PBEsol run on Y4Te3SeS3 (C2, no. 5) finished: formation energy = -1.71 eV atom⁻¹
PET-MAD-S 1.6 (machine-learned potential) run on In2Ge2ScGaS6 (C2, no. 5) finished: average volume per atom = 21.7 Å³/atom
SevenNet-0 (machine-learned potential) run on CsBrF2 (Pnnm, no. 58), +1% equibiaxial strain in (010) (remark: doubtful: it relaxed to a cell whose proportions differ from the given one's by over 8%) finished: average volume per atom = 29.6 Å³/atom
PET-OMAD-S (machine-learned potential) run on HfTiZn (P4/nmm, no. 129) finished: average volume per atom = 17.5 Å³/atom
MGGAC run on InGa2BPN3 (Cm, no. 8) finished: hole eff. mass (directional harmonic avg.) = 0.309 m0
HISS run on MoSi2-type Ti2Zn (I4/mmm) finished: calculated energy gap = 0.00 eV
PBEsol run on Zn2SnGeO6 (R3, no. 146) finished: elastic stiffness constant C13 = 93.37 GPa, elastic stiffness constant C33 = 225.2 GPa, elastic stiffness constant C44 = 24.62 GPa, Poisson's ratio (Hill) = 0.370, longitudinal sound velocity vl (polycrystalline) = 5.927 km/s, vt (polycrystal) = 2.691 km/s
DD-r2SCANH run on hexagonal zinc telluride (P6_3mc, no. 186), +2.4% equibiaxial strain in (10-10) finished: calculated energy gap = 2.23 eV [experimental value: ZnTe (P63mc): band gap = 2.3 eV (nanostructure, micro-photoluminescence of single nanowires at room temperature)]
PET-MAD-S 1.6 (machine-learned potential) run on CuAuAg4 (C2/m, no. 12) finished: Hill-averaged shear modulus GH = 31.22 GPa, VRH Young's modulus = 85.06 GPa, Poisson's ratio (Hill) = 0.362, longitudinal sound velocity vl (polycrystalline) = 3.534 km/s, vt (polycrystal) = 1.641 km/s, Debye temperature from elastic wave velocities = 216.1 K
PET-OMAD-S+D3(BJ) (machine-learned potential) run on Ga2SiSe (I-42d, no. 122) finished: bulk modulus B = 65 GPa
LDA run on Zr3S4Se2 (P3m1) (remark: doubtful: it includes the strain energy of another functional's geometry) finished: formation energy = -1.57 eV atom⁻¹
r²SCAN run on NaF3 (R-3m, no. 166) finished: average volume per atom = 11.3 Å³/atom
HSE06 run on BaAg2SnS2Se2 (C2), +1% biaxial strain in the (001) plane finished: average volume per atom = 27.6 Å³/atom
PBEsol run on PdAgO2 (P63/mmc) finished: calculated energy gap = 0.00 eV
PBEsol run on Zr3Cu4Si2 (P-62m), on the lattice of Zr3Cu4Ge2 finished: density of states within about 0.2 eV of the Fermi energy = 0.389 states/eV per atom
rev-vdW-DF2 run on Mg2Ru2O8ClF (Cm, no. 8) (remark: doubtful: it includes the strain energy of another functional's geometry) finished: energy relative to the composition-weighted average of MgRuO4F and MgRuO4Cl in their C2/m forms = 2.667 meV atom⁻¹